Simulation summary

Calculations on Zr2Hf4S3 [No. 2] with AM05 yield a calculated energy gap of 0.0 eV.
Calculations on the (11-20) surface of PtBi2Se [R-3m] (5.9 Å film) with r²SCAN+SOC yield a calculated energy gap of 0.0 eV.
Calculations on a (10-10)-oriented surface of Al3Ni2PdHf3 [No. 189] (6.0 Å slab) with hybrid DFT (HSE06) yield a calculated energy gap of 0.0 eV.
With HSE12s, we obtain for AsP5Te6 [No. 8] a calculated energy gap of 0.0 eV.
Calculations on a (11-20)-oriented surface of Ni3GeSi [No. 187] (5.7 Å slab) with hybrid DFT (HSE06) yield a calculated energy gap of 0.0 eV.
Calculations on a (11-20)-oriented surface of Ni2Pt2CoSi4 [No. 156] (7.8 Å slab) with vdW-DF2 yield a calculated energy gap of 0.0 eV.
Calculations on a (1 1 0)-oriented surface of Al2Ni2PtRu [No. 99] (5.9 Å slab) with DFT (PBEsol) yield a calculated energy gap of 0.0 eV.
Calculations on a sheet of SnZnSSe [P3m1] (1 layer) with TASK yield a calculated energy gap of 2.6 eV.
With HISS, we obtain for a (10-10)-oriented surface of AlGa5N3As3 [No. 157] (5.3 Å slab) a calculated energy gap of 1.8 eV.
Calculations on V6Mo [C2/m] with v2-sregTM yield a calculated energy gap of 0.0 eV.
Calculations on Au4Mg2SiGeS6Se2 [Cm] with hybrid DFT (HSE06) yield a calculated energy gap of 1.6 eV.
With DFT (PBEsol), we obtain for a (1 0 0)-oriented surface of Ga2Au2Ba [No. 139] (9.1 Å slab) a calculated energy gap of 0.0 eV.
Calculations on a (1 0 0)-oriented surface of NiTiBaAs2 [No. 119] (12.0 Å slab) with vdW-DF-cx yield a calculated energy gap of 0.0 eV.
With DFT (r2SCAN), we obtain for the (11-20) surface of Sc4Cu2ZnAl [R-3m] (11.6 Å film) a calculated energy gap of 0.0 eV.
With vdW-DF-cx, we obtain for a (11-20) thin film of SnTi2N (slab thickness of about 8 Å, surface indexed in the ordered cell) a calculated energy gap of 0.0 eV.
Calculations on a (1 0 1)-oriented surface of Cu2Pt3Mo [No. 123] (8.0 Å slab) with r²SCAN+SOC yield a calculated energy gap of 0.0 eV.
Calculations on a (0 0 1)-oriented surface of CuAg4 [No. 63] (8.0 Å slab) with DFT (LDA) yield a calculated energy gap of 0.0 eV.
Calculations on Ba3OsRu2Rh3P6 [F222] with HSEsol yield a calculated energy gap of 0.0 eV.
Calculations on uranium diarsenide [No. 129] with DFT (r2SCAN) yield a calculated energy gap of 0.0 eV. Experimentally, it has a band gap of 0 eV (a metal, no gap).
With HSE03, we obtain for a (0001) film of Cr3N2 (about 7 Å thick, with O for the outermost N) a calculated energy gap of 0.0 eV.
Calculations on a (1 0 0)-oriented surface of hafnium(IV) oxide [No. 31] (5.1 Å slab) with DFT (PBEsol) yield a calculated energy gap of 2.5 eV. Experimentally, bulk HfO2 (amorphous) has a band gap of 5.7 eV (electron energy loss spectroscopy).
With DFT (r2SCAN), we obtain for the (100) surface of TiVW [P4/nmm] (7.7 Å film) a calculated energy gap of 0.0 eV.
Calculations on MnTl2Br2Cl4 [No. 139] with hybrid DFT (HSE06) yield a calculated energy gap of 0.9 eV.
Calculations on a (1 0 1)-oriented surface of Zn4Ca5Sr [No. 123] (10.8 Å slab) with r²SCAN+rVV10 yield a calculated energy gap of 0.0 eV.
Calculations on a (0 0 1)-oriented surface of Ga4Rh [No. 114] (6.5 Å slab) with HSE12 yield a calculated energy gap of 0.0 eV.
With HSE06+D3(BJ), we obtain for NbHf2Te6 [No. 12] a calculated energy gap of 0.0 eV.
With optB88-vdW, we obtain for a (11-20)-oriented surface of Ga2Pt2SrBa [No. 164] (10.9 Å slab) a calculated energy gap of 0.0 eV.
With MS1, we obtain for a (100) thin film of YLaMg (about 8 Å thick, with zinc in place of the outermost magnesium) a calculated energy gap of 0.0 eV.
Calculations on Al4RhRu3 [No. 123] with DFT (r2SCAN) yield a calculated energy gap of 0.0 eV.
With hybrid DFT (HSE06), we obtain for Sr2AsCl [No. 166] a calculated energy gap of 2.0 eV.
Calculations on AlTiBrCl5 [No. 1] with DFT (PBEsol) yield a calculated energy gap of 0.0 eV.
With OFR2, we obtain for PdK4As2 [No. 166] a calculated energy gap of 0.0 eV.